With vdW-DF, we obtain for Ag₂CuSn [Pmn2₁] a density of electronic states g(E) within roughly 0.2 eV on either side of the Fermi level of 0.266 states/eV per atom. Calculations on the (112̄0) facet of Cr₂CO [P6̄m2] (8.2 Å film) with AM05 (remark: doubtful) yield a density of electronic states g(E) within roughly 0.2 eV on either side of the Fermi level of 0.803 states/eV per atom. Calculations on the (010) facet of Zr₂NiZnAl₂ [C2/m] (7.6 Å film) with DFT (PBEsol) yield a density of electronic states g(E) within roughly 0.2 eV on either side of the Fermi level of 0.909 states/eV per atom. In the lab, Co (cubic close-packed (fcc), nanocrystalline, Fm-3m) shows an ordered moment of 1.8 μB (film, 21.6 nm, for Co, 300 K, SQUID magnetometry). Calculations on face-centered cubic Co with BLYP yield a density of electronic states g(E) within roughly 0.2 eV on either side of the Fermi level of 1.173 states/eV per atom, a ⟨v_F⟩ of 3.745 10⁵ m/s, a spin polarization P close to the Fermi level of -74.87 % and a max. atomic spin moment m_s of 1.709 μB. With DFT (PBEsol), we obtain for TiNbN₂ [I4₁/amd] a density of electronic states g(E) within roughly 0.2 eV on either side of the Fermi level of 0.452 states/eV per atom. With DFT (PBE), we obtain for the (100) facet of CoPt₂Ni₃ [C2/m] (6.4 Å film) a density of electronic states g(E) within roughly 0.2 eV on either side of the Fermi level of 1.466 states/eV per atom, a spin polarization P close to the Fermi level of -72.02 % and a max. atomic spin moment m_s of 2.004 μB. Calculations on the (111) facet of L12 MnPt₃ (6.7 Å film) with DFT (PBE) yield a density of electronic states g(E) within roughly 0.2 eV on either side of the Fermi level of 1.079 states/eV per atom and a max. atomic spin moment m_s of 3.935 μB. With revPBE, we obtain for C54-TiSi₂ a density of electronic states g(E) within roughly 0.2 eV on either side of the Fermi level of 0.371 states/eV per atom. Calculations on the (010) facet of CSi₇ [Cm] (5.4 Å film) with PW91 yield a density of electronic states g(E) within roughly 0.2 eV on either side of the Fermi level of 0.214 states/eV per atom. With DFT (r2SCAN), we obtain for the (112̄0) facet of AuCuSn₂ [P6̄m2] (10.6 Å film) (remark: doubtful) a density of electronic states g(E) within roughly 0.2 eV on either side of the Fermi level of 0.361 states/eV per atom. With DFT-LDA, we obtain for CoNiCdGe [P4mm] a density of electronic states g(E) within roughly 0.2 eV on either side of the Fermi level of 0.576 states/eV per atom and a ⟨v_F⟩ of 3.681 10⁵ m/s. Calculations on a sheet of Janus PtSSe [P3m1] (3 layers) with LDA (VWN) (remark: doubtful) yield a density of electronic states g(E) within roughly 0.2 eV on either side of the Fermi level of 0.149 states/eV per atom.